Simulation summary

monoclinic HfSnPtS2Se4 (Cm); GLLB-SC; calculated band gap 1.45 eV
Rb5CuO2Te (P4/mmm); DFT (PBEsol); calculated band gap 0.82 eV
cubic BaIn2O4 (Fd-3m); DFT (r2SCAN); calculated band gap 2.12 eV [expt.: BaIn2O4 (monoclinic, P21/c): band gap 2.8 eV (powder, diffuse reflectance)]
rhombohedral NiTe (R3m); HSE12s+SOC; calculated band gap 0.00 eV
orthorhombic CuAuAgIn2Sn (Pmm2); hybrid DFT (HSE06); calculated band gap 0.00 eV
Mn4Co8ZnIn3 (Pm-3m); PBEsol+DMFT; calculated band gap 0.00 eV
Au8Ag3Ga2 (Cmmm), (110) surface, 20.9 Å film; DFT (r2SCAN); calculated band gap 0.00 eV
monoclinic SbAsO3 (P21/c); HISS; calculated band gap 5.12 eV